DFT results

| compound | space group | system | experimental value | functional | remark | result |
|---|---|---|---|---|---|---|
| Sr2Fe2OS2Br2 | I4/mmm | - | - | PBEsol+SOC | - | DOS within ~0.2 eV of E_F 0.506 states/eV per atom; maximum local spin moment 3.402 Bohr magnetons; maximum absolute local orbital moment 0.058 Bohr magnetons |
| CaPdAl6 | P4/mmm | - | - | LAK | - | mean atomic volume 19.4 Å3/atom |
| Mo2IrRh | P4/mmm | (001)-plane biaxial strain: +2.4%, cell clamped out of plane | - | HSE06 | doubtful: differences from other cells or methods may come from unequal k-meshes, smearings or other settings | lowest optical-branch frequency at the BZ center (negative for an imaginary mode) 109.3 cm⁻¹ |
| InGa4P3Sb2 | R3m | - | - | r2SCAN | - | formation enthalpy -0.31 eV atom⁻¹ |
| GeSi3 | P-4m2 | -1.5% isotropic strain within the (001) plane | - | PBEsol | - | strain energy 4.857 meV atom⁻¹; ⟨σ_∥⟩ (tension positive) -2.526 GPa |
| SrPtP | P63/mmc | - | - | PET-OMAD-S (machine-learned potential) | - | bulk modulus K 87 GPa |
| CdSe | Fm-3m | +2.4% biaxial strain in the (110) plane | - | vdW-DF-cx | - | DOS within ~0.2 eV of E_F 0.236 states/eV per atom; mean carrier speed at the Fermi energy 3.913 10⁵ m/s; strain energy 8.477 meV atom⁻¹; ⟨σ_∥⟩ (tension positive) 2.478 GPa |
| PdSi2 | Fm-3m | constrained to the PdAl2 lattice | - | PBEsol+DMFT | - | long-time d-shell moment in the paramagnet (maximum over sites) 0.013 Bohr magnetons; max. d-shell μ_inst 0.797 Bohr magnetons; effective mass enhancement 1.008 |
| K2NaH2F | Cm | -2.4% isotropic strain within the (001) plane | - | PBEsol | - | mean atomic volume 17.6 Å3/atom |
| Na3TeF | Pm-3m | under an applied pressure of 4 GPa | - | PBEsol | - | mean atomic volume 18.4 Å3/atom |
| Al3PAsSb | Cm | +4.5% shear strain between [010] and [001] | - | PBEsol | - | lowest optical-branch frequency at the BZ center (negative for an imaginary mode) 46.17 cm⁻¹ |
| Cs6OS2 | P-3m1 | - | - | PBEsol | - | Voigt–Reuss–Hill shear modulus 6.82 GPa; Young's modulus E in the Hill approximation 18.24 GPa; c11 31.58 GPa; c12 10.88 GPa; c13 13.94 GPa; c33 27.96 GPa |
| Sc2MoO6 | I-42m | - | - | PBEsol | - | low-frequency dielectric constant 15.7 |
| K2HSeI | P21/m | - | - | DD-RSH-CAM | - | computed electronic band gap 5.75 eV |
| MgZn3S4 | P-4m2 | - | Zn0.75Mg0.25S (alloy, P63mc): band gap 3.95 eV (film, 300 K, optical transmission) | AM05 | - | computed electronic band gap 2.37 eV |
| TaSe2H | R3m | constrained to the TaS2H lattice | - | r²SCAN+D3(BJ) | - | computed electronic band gap 1.46 eV |
| Ca2TiO4 | Pbam | - | - | r2SCAN | - | density 3.768 g/cm³; average distance from each atom to its closest neighbor 2.066 angstrom; length of lattice vector a 5.664 angstrom; unit cell dimension b 9.486 angstrom; c 3.150 angstrom; average nearest-neighbor distance at the 6-coordinate Ti site 2.006 angstrom |
| InAl3P4 | P-4m2 | under an applied pressure of 1 GPa | - | PBEsol | - | computed electronic band gap 1.41 eV |
| Ti3Mo3Ge2Si | P-62m | uniaxial [0001] strain of +2%, laterally clamped | - | LAK | - | DOS within ~0.2 eV of E_F 0.811 states/eV per atom; strain energy 4.397 meV atom⁻¹; stress along the uniaxial loading direction (positive for tension) 4.680 GPa |
| Zn2SeCl2 | C2/m | - | - | rVV10 | doubtful: it relaxed to a cell whose proportions differ from the given one's by over 8% | mean atomic volume 21.1 Å3/atom |
| TiCoS2 | P-31m | - | - | r2SCAN | - | formation enthalpy -1.09 eV atom⁻¹ |
| stannite Cu2HgGeS4 | I-42m | - | - | LDA | - | formation enthalpy -0.45 eV atom⁻¹ |
| AuIrO2 | P63/mmc | - | - | HSE06 | - | computed E_g (direct) 2.660 eV |
| NiSi2P3 | Imm2 | uniaxial strain ∥ [100]: +2% | - | PBEsol | - | lowest optical-branch frequency at the BZ center (negative for an imaginary mode) 129.6 cm⁻¹ |
| NbRh2Hg | I4/mmm | +1% isotropic strain within the (001) plane | - | HSE06 | - | mean atomic volume 15.9 Å3/atom |
| Y6Al5InO18 | Cm | - | - | PBEsol | - | orientationally averaged electronic relative permittivity ε_r,∞ 3.943; directionally averaged long-wavelength refractive index 1.986 |
| Al2LaZn3 | P6/mmm | - | - | PBEsol | - | mean atomic volume 18.2 Å3/atom |
| chalcopyrite BeGeAs2 | - | - | - | r2SCAN | - | formation enthalpy -0.25 eV atom⁻¹ |
| NaAgPbSnCl6 | R3 | - | - | r2SCAN | - | direction-averaged hole mass m_h (harmonic mean) 2.594 m_e; maximum zone-centre phonon frequency ω_max of the modelled cell 228.4 cm⁻¹; mixing energy relative to Na2PbSnCl6 and Ag2PbSnCl6 in the R3 structure 3.412 meV atom⁻¹ |
| SbNO | Cc | - | - | SCAN+rVV10 | - | mean atomic volume 19.3 Å3/atom |
| Ca3Hf3Sb2P4 | P-1 | - | - | r²SCAN+SOC | - | DOS within ~0.4 eV of E_F 0.163 states/eV per atom |
| In2Ga2S3Se | R3m | +1% isotropic strain within the (0001) plane | - | optB88-vdW | - | computed E_g (direct) 0.349 eV |